{"formula": "triclinic As3Be4Ca2P", "sg": "P1", "case": "Se at the As position (Se_As) (site 2 of 3), 1/15 substitution", "xc": "MACE-MPA-0 (machine-learned potential)", "ΔE_sub [eV]": -0.58}
{"formula": "triclinic Al3As6Ga2In", "sg": "P1", "xc": "DFT (r2SCAN)", "density [g/cm³]": 4.586, "avg. NN distance rNN [Å]": 2.465, "unit cell dimension a [Å]": 7.033, "cell length b [Å]": 7.033, "c-axis lattice parameter [Å]": 7.034, "avg. distance from In to its 4 NNs [Å]": 2.614}
{"formula": "tetragonal Co2FeNi", "sg": "P4/mmm", "case": "(110) surface, 6.9 Å thin film", "xc": "DFT (LDA)", "net spin moment [μ_B/atom]": 1.67}
{"formula": "SnSSe", "sg": "P21/m", "case": "sheet, 2 layers", "xc": "PBE+D3(BJ)", "calculated band gap [eV]": 0.79, "experiment": "SnSSe (alloy, P-3m1): band gap = 1.59 eV (nanostructure, diffuse reflectance)"}
{"formula": "rhombohedral C3Ti4", "sg": "R-3m", "case": "Zn at the Ti position (Zn_Ti) (site 2 of 2), 1/16 substitution", "xc": "PET-MAD-S 1.6 (machine-learned potential)", "ΔE_sub [eV]": 2.12}
{"formula": "alpha-quartz O2Si", "sg": "P3_221", "xc": "MACE-MPA-0+D3(BJ) (machine-learned potential)", "formation energy per atom [eV/atom]": -3.00, "experiment": "formation enthalpy = -910.94 kJ/mol (alpha, 298 K)"}
{"formula": "CdSiS3", "sg": "P3m1", "case": "sheet, 2 layers", "xc": "DFT (LDA)", "density of states at the Fermi level [states/eV per atom]": 0.307}
{"formula": "WMoSe4", "case": "sheet", "xc": "DFT (PBEsol)", "avg. NN distance rNN [Å]": 2.529, "thickness excluding van der Waals radii [Å]": 3.742, "unit cell dimension a [Å]": 3.244, "cell length b [Å]": 5.885, "avg. distance from Se to its 3 NNs [Å]": 2.554}
{"formula": "Ti3V2Ge3", "sg": "P63/mcm", "case": "Fe substituting for V, 1 in 8", "xc": "PET-OMat-S (machine-learned potential)", "ΔE_sub [eV]": 0.76}
{"formula": "trigonal GaInN2", "sg": "P3m1", "case": "(11-20) surface, 8.5 Å thin film", "xc": "PET-OMAD-S+D3(BJ) (machine-learned potential)", "E_surf [J/m2]": 1.75}
{"formula": "monoclinic MoS3Se3W2", "sg": "Cm", "case": "two-dimensional (2D) nanosheet, number of layers: 1", "xc": "PET-OMat-S+D3(BJ) (machine-learned potential)", "formation energy per atom [eV/atom]": -0.69}
{"formula": "HfSiC2", "sg": "P3m1", "case": "Ga substituting for Si (site 3 of 3), 1 in 9", "xc": "DFT (PBEsol)", "ΔE_sub [eV]": 1.92}
{"formula": "MoSSe", "sg": "P-3m1", "case": "sheet, 2 layers", "xc": "optB88-vdW", "E_vac − E_VBM [eV]": 4.85}
{"formula": "monoclinic MnP2S6Sn", "sg": "C2", "case": "two-dimensional (2D) nanosheet, number of layers: 1", "xc": "rev-vdW-DF2", "calculated band gap [eV]": 1.11}
{"formula": "BrCaPSr", "case": "(110)-oriented slab, around 9 Å in thickness, indices relative to the ordered structure's axes, outermost Ca exchanged for Mg", "xc": "DFT (PBEsol)", "vacuum work function [eV]": 3.82}
{"formula": "TiPtSe2Te2", "case": "Bi substituting for Te (next to 3 Ti) in a sheet, 1 in 8", "xc": "rev-vdW-DF2", "mean density of states in a window of roughly ±0.4 eV centred on EF [states/eV per atom]": 0.407}
{"formula": "monoclinic MoS4W", "sg": "Pm", "case": "two-dimensional (2D) nanosheet, 4-layer", "xc": "HSE06@PBE", "calculated smallest direct gap [eV]": 2.050, "experiment": "bulk MoS4W (alloy, P63/mmc): smallest direct gap = 1.92 eV (80 K, reflectance)"}
{"formula": "orthorhombic Co5FeGa2Ti4", "sg": "Amm2", "xc": "SevenNet-0 (machine-learned potential)", "formation energy per atom [eV/atom]": -0.45}
{"formula": "hexagonal Laves phase Al2Hf", "case": "Zr at the Hf position (Zr_Hf), 1/12 substitution", "xc": "DFT (PBE)", "remark": "doubtful: it includes the strain energy of another functional's geometry", "ΔE_sub [eV]": -0.16}
{"formula": "trigonal Al10NbW", "sg": "P312", "case": "Zr at the Nb position (Zr_Nb), 1/4 substitution", "xc": "DFT (r2SCAN)", "remark": "doubtful: it includes the strain energy of another functional's geometry", "ΔE_sub [eV]": 0.60}
{"formula": "orthorhombic Br3Cl3Rb2Te", "sg": "Fmm2", "xc": "DFT (r2SCAN)", "average electronic part of the relative permittivity": 3.458, "static refractive index n(0) averaged over directions": 1.859}
{"formula": "cubic AsLi4P3Zn4", "sg": "P-43m", "xc": "MACE-MPA-0 (machine-learned potential)", "shear sound speed (polycrystalline) [km/s]": 3.284, "Debye temperature from elastic wave velocities [K]": 427.7}
{"formula": "orthorhombic Al2As3Ga", "sg": "Imm2", "case": "(100) surface, 8.1 Å thin film", "xc": "HSE06@PBE", "calculated band gap [eV]": 1.82}
{"formula": "PtNiGeSi", "sg": "Pmn21", "case": "(100) surface, 3.6 Å film", "xc": "SevenNet-l3i5 (machine-learned potential)", "E_surf [J/m2]": 0.95}